Computed values

[HSEsol] Si5C (P-6m2, hexagonal): V/N = 16.4 A^3/atom
[PET-MAD-S 1.6 (machine-learned potential)] TiRu2Sb (P4/mmm, tetragonal): formation enthalpy = -0.41 eV atom⁻¹
[PBEsol+DMFT] MgTiIrGa (F-43m, cubic): largest long-lived d-shell local moment in the paramagnetic state = 0.045 Bohr magnetons, largest instantaneous d-shell moment m_inst = 1.628 Bohr magnetons
[PET-OMAD-S (machine-learned potential)] CdAgRhH6 (F-43m): minimum optical phonon frequency ω_min at the Γ point (imaginary modes negative) = -491.3 cm⁻¹
[MGGAC] L12 Ni3Pd: computed band gap E_g = 0.00 eV
[DFT-r2SCAN] Cs2ThBr3Cl2I (Fmm2, orthorhombic): hole conductivity effective mass (directional harmonic mean) = 1.133 m_0, highest zone-center phonon frequency of the computed cell = 272.6 cm⁻¹
[HSE03] ordered Ba0.75Sr0.25 (I4/mmm, tetragonal): computed band gap E_g = 0.00 eV
[r2SCAN+rVV10] 2H-stannic sulfide, pressurized to 1.5 GPa: computed direct gap E_g,dir = 2.264 eV; vs measured: SnS2 (P-3m1) at ambient pressure: smallest direct gap 2.88 eV (optical measurement)
[PBEsol on HSE06 bands + SOC] zinc orthosilicate (I-42m, tetragonal), under uniaxial strain of +0.5% in the [001] direction: isotropically averaged electron mobility μ_e at 300 K = 91.26 cm² V⁻¹ s⁻¹, μ_e along the stress axis at 300 K = 92.97 cm² V⁻¹ s⁻¹, mean transverse electron mobility (⊥ to the loading axis, 300 K) = 90.40 cm² V⁻¹ s⁻¹
[DFT-r2SCAN] GaAl2Sb3 (P3m1, trigonal), pressurized to 4 GPa: lattice parameter a = 4.272 angstrom, c-axis lattice parameter = 10.46 angstrom, ρ = 4.914 g/cm^3, mean nearest-neighbor separation = 2.611 angstrom, shortest Al–neighbor distance in the first coordination shell = 2.615 angstrom, maximum first-shell bond length around aluminum = 2.624 angstrom
[DFT-PBEsol] ordered In0.5Al0.5S (C2/c, monoclinic) (remark: without LO-TO splitting): highest phonon wavenumber at q = 0 (without LO–TO splitting) = 493 cm⁻¹
[DFT-r2SCAN] Fr2AgAsCl6 (Fm-3m, cubic), (001)-plane biaxial strain: +2.4%: computed direct gap E_g,dir = 2.589 eV